Calculated properties

Within r2SCAN-L, W substituting for Al (6-fold site) in δ-Pd2Al3 (P-3m1) (5.56% W) is found to have a density of states within about 0.4 eV of the Fermi level of 0.377 states/eV per atom. Co1 Ni1 Si2 Ti2 (Pmc21) was studied in MACE-MPA-0 (machine-learned potential), where its formation energy equals -0.8 eV/atom. A neutral tellurium vacancy (next to 2 Mo and 1 W) in Mo3 S4 Te4 W1 (Pmm2) (periodic cell with 24 atoms) was studied in HSE06, where its calculated widest gap near the Fermi level equals 0.519 eV and its calculated gap between filled and empty levels equals 0.519 eV. Within LDA, neutral antisite copper on the palladium sublattice (next to 3 Cu, 5 In and 3 Ni) in Cu1 In2 Ni1 Pd1 (P3m1) (30-site supercell, all Δμ = 0 relative to the elemental phases) (remark: doubtful: it includes the strain energy of another functional's geometry) is found to have a formation energy of 0.8 eV. Cd3 Mg3 S4 Te2 (Pm) was studied in optB88-vdW, where its calculated widest gap near the Fermi level equals 1.058 eV and its calculated gap between filled and empty levels equals 1.058 eV. Within PBEsol, Sn substituting for Ta in Mg2TaN3 (C2/m) (1 in 6) is found to have a substitution energy of 5.6 eV. Within PBEsol, Al2 Au6 Ni5 Pd3 (C2) is found to have a formation energy of -0.2 eV/atom. Cu2 Hf3 Ir4 Zr3 (C2/m) was studied in PBEsol (remark: doubtful: it relaxed to a cell whose proportions differ from the given one's by over 8%), where its density of states within about 0.4 eV of the Fermi level equals 0.653 states/eV per atom and its energy of mixing from Zr3Ir2Cu and Hf3Ir2Cu in the Cmmm structure equals 1.159 meV/atom. Within r2SCAN+D3(BJ), Al3 Ga5 Se7 Te1 (P3m1) is found to have a lattice constant a of 3.791 Å and a lattice constant c of 32.63 Å. Within HSE06, In substituting for Zn in MgNi4Zn (F-43m) (1 in 4) is found to have a density of states within about 0.4 eV of the Fermi level of 0.630 states/eV per atom. Within HSE12s, the (100) surface of CaP3 (C2/m) (7.9 Å film) is found to have an ionization energy of 4.3 eV. rosiaite-type CaSb2O6 was studied in SCAN, where its hole mass (harmonic mean over directions) equals 3.253 m_e. A (11-20) slab of Cu2 Ni7 (P-31m) (film thickness 4.3 Å) was studied in LDA, where its net magnetic moment equals 0.5 μB/atom. A slab cut parallel to the (110) plane of Co1 Mo4 Ta5 (approximately 9 Å thick, with Ru on the outermost Co sites) was studied in BEEF-vdW, where its density of states within about 0.2 eV of the Fermi level equals 0.788 states/eV per atom, its spin polarisation near the Fermi level equals -3.68 % and its largest spin moment on one atom equals 0.943 μB. Within PBEsol, D024 ZrPt3 is found to have a volume of 16 Å³/atom. In the lab, ZrPt3 (Pm-3m) shows a volume of 15.88 Å³/atom (diffraction). Within PET-OMAD-S (machine-learned potential), an arsenic-on-phosphorus substitution in Ba1 P1 Pt2 (I41/amd) (substitution level 1/8) is found to have a substitution energy of 0.7 eV.